Formula & Symmetry & System & lab value & Method & Remark & Highest-frequency Γ mode without LO–TO splitting [1/cm] \\
\hline
In4NP2As & Pm & - & - & PBEsol & without LO-TO splitting & 484 \\
PdAgSn$_6$ & R$\bar{3}$ & - & - & PET-OMat-S (machine-learned potential) & without LO-TO splitting & 164 \\
SiGe & P-6m2 & - & Si0.5Ge0.5 (diamond-type random alloy, Fd-3m): highest zone-centre phonon 490 cm⁻¹ (film, 300 K, Raman scattering) & PBEsol & without LO-TO splitting & 461 \\
carbon tetrabromide phase II & - & pressurized to 8 GPa & - & rVV10 & without LO-TO splitting & 631 \\
Hf$_4$Zr$_2$CoBi$_2$ & Amm2 & - & - & PBEsol & without LO-TO splitting & 204 \\
SnSi$_5$C$_6$ & P$\bar{4}$m2 & - & - & PBEsol & without LO-TO splitting & 892 \\
YAgCuGa & F$\bar{4}$3m & - & - & r²SCAN & without LO-TO splitting & 188 \\
RbOsF6 & R-3m & - & - & PBEsol & without LO-TO splitting & 659 \\
NbAsO5 & P4/nmm & - & - & PET-MAD-S 1.6 (machine-learned potential) & without LO-TO splitting & 996 \\
SbPOCl$_8$ & Pnma & - & - & rev-vdW-DF2 & without LO-TO splitting & 1117 \\
PbZnTe$_2$ & R3m & (0001) plane strained biaxially by -2% & - & LDA & without LO-TO splitting & 214 \\
MnCoAl$_4$O$_8$ & F$\bar{4}$3m & - & - & PBEsol & not the ground state; without LO-TO splitting & 762 \\
RhNi2Sn & P4/mmm & - & - & PET-OMat-S (machine-learned potential) & without LO-TO splitting & 240 \\
TiCo$_7$ & P$\bar{6}$m2 & - & - & PBEsol & doubtful; without LO-TO splitting & 306 \\
Ga$_4$Al$_4$Se$_7$S & P3m1 & - & - & PET-MAD-S 1.6+D3(BJ) (machine-learned potential) & without LO-TO splitting & 446 \\
Ti2Au2AlGa & P-4m2 & - & - & PET-OMat-S (machine-learned potential) & without LO-TO splitting & 303 \\